First-principles data

We ran vdW-DF-cx on tetragonal Ni$_5$PtCo$_2$ [I4/mmm] and found that its net spin moment is 0.89 Bohr magnetons per atom.
We ran LDA on tetragonal CoNiHg$_2$ [P4/mmm] (remark: not the ground state; doubtful: it relaxed to a cell whose proportions differ from the given one's by over 8%) and found that its net spin moment is 0.00 Bohr magnetons per atom.
We ran LDA on CaRhP [P63/mmc] (on the lattice of CaAuP) and found that its net spin moment is 0.00 Bohr magnetons per atom.
When FeMn2Pt2Ni4 [Immm] is calculated with BLYP (remark: not the ground state), the net spin moment is 1.12 Bohr magnetons per atom.
We ran vdW-DF-cx on tetragonal YCo$_2$P$_2$ [I4/mmm] (-1.6% (100) biaxial strain) and found that its net spin moment is 0.25 Bohr magnetons per atom.
When cubic CrPt$_3$ [Pm-3m] (using the CrAu$_3$ cell parameters) is calculated with SCAN, the net spin moment is 0.91 Bohr magnetons per atom. In experiments on unstrained Cr0.25Pt0.75 (Pm-3m), the saturation moment per atom is 0.63 μB (spontaneous magnetization).
We ran HSE06 on orthorhombic MnInCd [Pmmm] (using the MnInAl cell parameters) and found that its net spin moment is 0.00 Bohr magnetons per atom.
We ran HSE06 on orthorhombic FePd [Fddd] (remark: doubtful: this method may have relaxed the cell to another structure than the given one) and found that its net spin moment is 1.83 Bohr magnetons per atom. Experimentally, Fe0.5Pd0.5 (alloy, Fm-3m) has a saturation moment per atom of 1.604 μB.